Calculated properties

crystal & symmetry & expt. & theory & formation energy [eV per atom] \\
\hline
ReSeBr$_3$ & No. 12 & - & r2SCAN+rVV10 & -0.39 \\
monoclinic Bi$_2$O$_3$ & - & formation enthalpy = -577.4 kJ/mol (298 K) & DFT-PBE & -1.19 \\
C7H5N3S2 & P1 & - & r2SCAN+D4 & 0.19 \\
vacancy-ordered double perovskite K$_2$PdBr$_6$ & - & - & r2SCAN+rVV10 & -1.11 \\
PdSeS & No. 9 & - & r2SCAN+rVV10 & -0.30 \\
BaMnZnAs$_2$ & No. 119 & - & DFT (r2SCAN) & -0.90 \\
CuF2 & Pna21 & CuF2 (P21/c): formation enthalpy = -542.7 kJ/mol (298 K) & r2SCAN+rVV10 & -1.84 \\
TaO$_2$Br & No. 63 & - & r2SCAN+rVV10 & -2.53 \\
HgPdS$_2$ & No. 14 & - & DFT (r2SCAN) & -0.34 \\
Cs3NiO2(CO3) & P-1 & - & r2SCAN+U & -1.64 \\
Zr$_2$ZnH$_2$ & No. 139 & - & DFT (r2SCAN) & -0.48 \\
CaGeO$_3$ & No. 148 & CaGeO3 (P-1): formation enthalpy = -1280 kJ/mol (298 K, thermochemical tables) & hybrid DFT (HSE06) & -2.30 \\
AgTcO$_4$ & No. 141 & - & DFT (r2SCAN) & -1.19 \\
AcMoBO$_6$ & No. 1 & - & r2SCAN+rVV10 & -2.89 \\
Hg$_3$Al$_2$Cl$_8$ & No. 2 & - & r2SCAN+D4 & -1.36 \\
RbCdIn$_2$P$_3$ & No. 40 & - & DFT (r2SCAN) & -0.39 \\
FeNbV2O8 & Cmmm & - & r2SCAN+U & -2.44 \\
Ba$_2$HgP$_2$ & No. 36 & - & r2SCAN+rVV10 & -1.01 \\
Sc$_2$TiPdPt$_4$ & No. 123 & - & DFT-PBE & -1.01 \\
LaO(OH) & No. 186 & - & r2SCAN+rVV10 & -2.70 \\
HgHf(BO$_3$)$_2$ & No. 148 & - & r2SCANh & -2.52 \\
Li2ZrPt & F-43m & - & DFT-PBE & -0.46 \\
FeCr4VS8 & P2/m & - & hybrid DFT (HSE06) & -1.11 \\
KSnI3 & Cmcm & - & DFT (r2SCAN) & -1.00 \\